DFT results

We ran WC on Al2AgNi3 [P4/mmm] and found that its calculated electronic band gap is 0.00 eV. We ran HSEsol on Cr4V5 [I4/mmm] and found that its calculated electronic band gap is 0.00 eV. We ran AM05 on a (10-10)-oriented surface of Y3PTe2 [P-3m1] (t_film = 3.6 Å) and found that its calculated electronic band gap is 0.00 eV. Experimentally, bulk Pd3Te (phase not stated) has a band gap of 0 eV (a metal, no gap). When a (110)-oriented surface of Pd3Te [I-4] (t_film = 14.4 Å) is calculated with DFT-HSE06, the calculated electronic band gap is 0.00 eV. When InAl4N4Sb [I-4] is calculated with DD-RSH-CAM, the calculated electronic band gap is 1.89 eV. When a (100)-oriented surface of PtCoFe2 [I-4m2] (t_film = 5.4 Å) is calculated with DFT-HSE06, the calculated electronic band gap is 0.00 eV. When a (100)-oriented surface of CuIr [C2/m] (t_film = 4.3 Å) is calculated with DFT (LDA), the calculated electronic band gap is 0.00 eV. We ran HISS on the (11-20) surface of Sc2CuGa3 [P3m1] (8.4 Å film) and found that its calculated electronic band gap is 0.00 eV. We ran HSEsol+SOC on a (10-10) slab of AlHf2B6 (~9 Å thick ({11-20} of the parent hexagonal lattice), outermost Hf replaced by Ti) and found that its calculated electronic band gap is 0.00 eV. We ran DFT-r2SCAN on a (110)-oriented surface of NiCo2 [I4/mmm] (t_film = 6.9 Å) and found that its calculated electronic band gap is 0.00 eV. When a (110)-oriented surface of Al2Co3Si [P4/mmm] (t_film = 5.9 Å) is calculated with HISS, the calculated electronic band gap is 0.00 eV. Experimentally, CaCl2 (Pnnm) has a band gap of 10.5 eV (single crystal, XPS and quantum yield). We ran r²SCAN+D3(BJ) on CaCl2 (calcium chloride) [P42/mnm] and found that its calculated electronic band gap is 5.92 eV. When NaKAsH [P3m1] is calculated with DD-RSH-CAM, the calculated electronic band gap is 1.83 eV. When Zn2Rh2MgLi [P1] is calculated with HSE12+SOC, the calculated electronic band gap is 0.00 eV. When BaSbAs2 [C2/m] is calculated with vdW-DF3-opt2, the calculated electronic band gap is 0.00 eV. In experiments on bulk BiSb3Te6 (alloy, R-3m), the band gap is 0.17 eV (FTIR absorption edge). We ran PBE0@PBE on a sheet of BiSb3Te6 [Pm] (1 layer) and found that its calculated electronic band gap is 1.77 eV. When the (101) surface of Nb2Si [I4/mcm] (7.8 Å film) is calculated with HSE12s, the calculated electronic band gap is 0.00 eV. We ran DFT-r2SCAN on a (001)-oriented surface of InRuO4 [P2/c] (t_film = 10.4 Å) (remark: not the ground state) and found that its calculated electronic band gap is 0.46 eV. We ran DFT-r2SCAN on a (100) film of La2Rh2Bi (about 8 Å thick (on the ordered crystal's own axes)) and found that its calculated electronic band gap is 0.00 eV. We ran DFT-HSE06 on Zn2Ir3Fe [Cmmm] and found that its calculated electronic band gap is 0.00 eV. When In8Bi4Se3S [C222] is calculated with AM05, the calculated electronic band gap is 0.00 eV. We ran HSE06+D3(BJ) on Nb5Se2 [I4/mmm] and found that its calculated electronic band gap is 0.00 eV. We ran TM on a (11-20)-oriented surface of ZnPd2Mg6 [P-3m1] (t_film = 9.2 Å) and found that its calculated electronic band gap is 0.00 eV. When NiTaSi [P-62m] is calculated with DFT-HSE06, the calculated electronic band gap is 0.00 eV.